Simulation summary

According to DFT-r2SCAN, pyrite-type CoTe$_{2}$ has a calculated band gap of 0.00 eV. In the lab, CoTe2 (Pnnm) shows a band gap of 0 eV (a metal, no gap). According to DFT-PBEsol, RbNaTa$_{2}$O$_{6}$ (space group Pmm2) has a calculated band gap of 2.23 eV. At the r²SCAN+rVV10 level, RaPb2Cl6 (space group Immm) shows a calculated band gap of 4.27 eV. According to DFT-HSE06, Yb$_{2}$CdSb$_{2}$ (space group Cmc2$_{1}$) has a calculated band gap of 0.00 eV. At the DFT-r2SCAN level, CaNi$_{2}$Si (space group Cmcm) shows a calculated band gap of 0.00 eV. At the DFT-r2SCAN level, Rh$_{2}$FeAl (space group Fm$\bar{3}$m) shows a calculated band gap of 0.00 eV. According to r²SCAN+U, Nd$_{2}$CoAlO$_{6}$ (space group P2$_{1}$/c) (remark: 4f levels left out) has a calculated band gap of 2.79 eV. According to DFT-HSE06, ilmenite MgTiO$_{3}$ has a calculated band gap of 5.31 eV. In the lab, it shows a band gap of 3.7 eV (298 K). According to DFT-r2SCAN, Li$_{4}$TcO$_{5}$ (space group I4/m) has a calculated band gap of 0.00 eV. At the an optimally tuned hybrid with spin-orbit coupling level, BaI$_{2}$ (space group R3m) shows a calculated band gap of 5.15 eV. At the DFT-HSE06 level, Ag2SiSrTe4 (space group No. 23) shows a calculated band gap of 0.12 eV. According to DFT-HSE06, NaTl2InF6 (space group Fm-3m) has a calculated band gap of 5.60 eV. According to DFT-HSE06, ordered Hg$_{0.5}$Zn$_{0.5}$Se (space group P$\bar{4}$m2) has a calculated band gap of 0.91 eV. At the DFT-r2SCAN level, Mg$_{2}$Ni (space group I4/mcm) shows a calculated band gap of 0.00 eV. At the DFT-HSE06 level, Si$_{2}$P$_{4}$O$_{3}$F$_{2}$ (space group P2$_{1}$) shows a calculated band gap of 1.70 eV. At the DFT-HSE06 level, RbInBr$_{3}$ (space group R$\bar{3}$) shows a calculated band gap of 1.82 eV. At the DD-r²SCANH with spin-orbit coupling level, trigonal LiNbO$_{3}$ shows a calculated band gap of 5.67 eV. When LiNbO3 (R3c) is measured, the band gap is 4.0 eV (trigonal). At the DFT-r2SCAN level, Ca$_{2}$PdTiO$_{6}$ (space group P2$_{1}$/c) shows a calculated band gap of 0.74 eV. At the DFT-HSE06 level, wurtzite ZnO (space group P63mc) shows a calculated band gap of 2.51 eV. In the lab, it shows a band gap of 3.37 eV (wurtzite). At the DFT-r2SCAN level, AgVO$_{3}$ (space group R$\bar{3}$) shows a calculated band gap of 1.65 eV. At the r²SCAN+rVV10 level, Nb6PdPt (space group Pm-3) shows a calculated band gap of 0.00 eV. According to DFT-HSE06, FrMgF$_{3}$ (space group Pm$\bar{3}$m) has a calculated band gap of 7.78 eV. According to HSE06+D3, Si2PS3 (space group P2/m) has a calculated band gap of 2.32 eV. At the DFT-HSE06 level, MoBTe3 (space group P-3m1) shows a calculated band gap of 1.32 eV.